[GFN1-xTB (tight binding)] MoRu11 in R32, No. 155, +0.5% axial strain in the [1-100] direction: energy relative to the unstrained structure = 0.402 meV per atom, uniaxial stress (+ tensile, − compressive) = 1.555 GPa
[DFT (LDA)] Zn3InGaO6 in R3m, +3% uniaxial strain along [0001], other dimensions held: harmonic average of the effective mass of holes over crystal directions = 0.767 m₀
[DFT-PBEsol] 4H-SiC in P6_3mc, No. 186, -1.2% (0001) biaxial strain: lowest Γ-point phonon frequency excluding acoustic modes (imaginary reported as negative) = 188.3 1/cm, mean high-frequency relative permittivity = 7.169, long-wavelength index of refraction (isotropic average) = 2.678, birefringence n_∥ − n_⊥ relative to the optic axis = 0.077 [observed: SiC (4-layer polytype, P63mc): size of the birefringence 0.0543 (doped, at 584 nm, interference fringes in a prism); unstrained SiC (4H, P63mc): electronic permittivity 6.56 (in the basal plane), refractive index 2.712]
[PBE0] β-Ge3N4 in P6_3/m, No. 176, input structure in space group P63/m: theoretical direct band gap = 3.981 eV
[PET-OMat-S (machine-learned potential)] PtPd3Si4 in Pm, No. 6: Voigt–Reuss–Hill shear modulus = 59.16 GPa, Hill Young's modulus E_H = 156.9 GPa, polycrystalline Poisson's ratio ν (Hill average) = 0.326, longitudinal sound velocity v_l (polycrystalline) = 5.169 km/s, transverse sound velocity v_t of the polycrystalline aggregate = 2.625 km/s, Θ_D (elastic) = 354.0 K
[DFT (LDA)] Zn3InAlO6 in R3m, No. 160 (remark: doubtful: it includes the strain energy of another functional's geometry): E_f = -1.8 eV atom⁻¹
[PBE0@PBE] ZnSiN2 in R3m, -0.8% biaxial strain in the (0001) plane: theoretical energy gap = 2.8 eV
[DFT (LDA)] PbCdSn2S4 in C2/m, No. 12: lowest Γ-point phonon frequency excluding acoustic modes (imaginary reported as negative) = 58.96 1/cm
[DFT-PBE] Li2SeO4 in Cmcm, No. 63: theoretical direct band gap = 3.747 eV
[DFT-PBEsol] NaGa4 in I4/mmm, No. 139, -0.5% axial strain in the [001] direction: theoretical energy gap = 0.0 eV
[DFT-r2SCAN] LaIrSi3 in I4mm, No. 107, under biaxial strain of -2.25% in the (110) plane, other dimensions fixed: ⟨d_NN⟩ = 2.505 angstrom, minimum distance from Si to its nearest neighbors = 2.349 angstrom, d_max from Si to its first coordination shell = 2.549 angstrom
[r²SCAN+D3(BJ)] GaB5N6 in P-62m, No. 189, under biaxial strain of -2.4% in the (11-20) plane, other dimensions fixed: harmonic average of the effective mass of holes over crystal directions = 0.979 m₀, energy relative to the unstrained structure = 15.71 meV per atom, mean biaxial stress (tension positive) = -10.94 GPa